First-principles data

| Crystal | Space group | Case | Theory | Remark | Top optical phonon [cm⁻¹] | measured |
|---|---|---|---|---|---|---|
| NaLiZrSe3 | No. 12 | +0.8% equibiaxial strain in (001) | HSE06 | without LO-TO splitting | 281 | - |
| Al2PSb | No. 156 | uniaxial [11-20] strain of +3% | r²SCAN | without LO-TO splitting | 414 | - |
| Hg2SeTe | No. 160 | +4.5% equibiaxial strain in (11-20) | Stillinger-Weber (force field) | without LO-TO splitting | 199 | - |
| Re4S5Se3 | P3m1 | on the lattice of W4S5Se3 | rVV10 | without LO-TO splitting | 346 | - |
| InGaSeTe | No. 156 | under biaxial strain of -1.5% in the (0001) plane, other dimensions fixed | rVV10 | without LO-TO splitting | 243 | - |
| CsZn4BiAs2 | No. 123 | at 2 GPa | PET-OMAD-S (machine-learned potential) | without LO-TO splitting | 229 | - |
| LiCdBiF6 | No. 143 | - | SevenNet-0 (machine-learned potential) | without LO-TO splitting | 407 | - |
| fct CoPt | - | - | PBEsol | without LO-TO splitting | 224 | - |
| AlB2 | No. 191 | - | HSE06 | without LO-TO splitting | 1014 | highest zone-centre phonon 980 cm⁻¹ (hexagonal AlB2-type, Raman scattering) |
| Mg2ZnCdSe4 | No. 8 | - | r²SCAN | without LO-TO splitting | 298 | - |
| In2Ga2BSb5 | No. 119 | - | r²SCAN | without LO-TO splitting | 462 | - |
| NiAl3 | No. 47 | - | PBEsol | without LO-TO splitting | 374 | - |